Simulation summary

Formula, Symmetry, System, Method, Remark, Result, lab value
B2 MgAu, Pm-3m, -1.5% biaxial strain in the (111) plane, WC, -, density of states within about 0.2 eV of the Fermi energy 0.287 states/eV per atom; Fermi-surface average of vF 13.36 10⁵ m/s, -
fcc Fe, -, -, r2SCAN, not the ground state, density of states within about 0.2 eV of the Fermi energy 0.812 states/eV per atom; Fermi-surface average of vF 4.364 10⁵ m/s; DOS spin polarization near EF -68.31 %; maximum spin magnetic moment on a single atom 2.876 Bohr magnetons, "ordered moment 0.7 μB (γ, for Fe, neutron diffraction)"
Ti3ScN, Pm-3m, at 1.5 GPa, rVV10, -, density of states within about 0.2 eV of the Fermi energy 1.136 states/eV per atom, -
Ti2Nb2VN5, I4mm, -2% equibiaxial strain in (100), PBEsol, -, density of states within about 0.2 eV of the Fermi energy 0.506 states/eV per atom; direction-averaged in-plane stress σip (positive for tension) -11.14 GPa, -
Sr2PtO2S2, Imm2, -, PBE, doubtful, density of states within about 0.2 eV of the Fermi energy 0.130 states/eV per atom, -
CoNi2Si6, Immm, -1% equibiaxial strain in (001), r2SCAN, -, density of states within about 0.2 eV of the Fermi energy 0.118 states/eV per atom, -
Li2NF, P-6m2, at 15 GPa, r2SCAN+D3(BJ), -, density of states within about 0.2 eV of the Fermi energy 0.091 states/eV per atom, -
NiFe, R-3m, -, AM05, -, density of states within about 0.2 eV of the Fermi energy 0.890 states/eV per atom; Fermi-surface average of vF 3.562 10⁵ m/s; DOS spin polarization near EF -59.46 %; maximum spin magnetic moment on a single atom 2.548 Bohr magnetons, "NiFe (alloy, Fm-3m): ordered moment 2.6 μB (for Fe, neutron diffuse scattering)"
MnFe4Pt2Co3, Pm, -, PBE, -, density of states within about 0.2 eV of the Fermi energy 0.601 states/eV per atom; DOS spin polarization near EF -34.93 %; maximum spin magnetic moment on a single atom 3.373 Bohr magnetons, -
Zr2TiPdSi4, Pm, uniaxial strain ε = +3% along [001], SCAN, -, density of states within about 0.2 eV of the Fermi energy 0.379 states/eV per atom, -
VInAs, C2, -, LDA (VWN), -, density of states within about 0.2 eV of the Fermi energy 0.629 states/eV per atom, -
SrTi2HfO6, R32, at 6 GPa, PBE, -, density of states within about 0.2 eV of the Fermi energy 0.418 states/eV per atom; DOS spin polarization near EF 41.27 %; maximum spin magnetic moment on a single atom 0.401 Bohr magnetons, -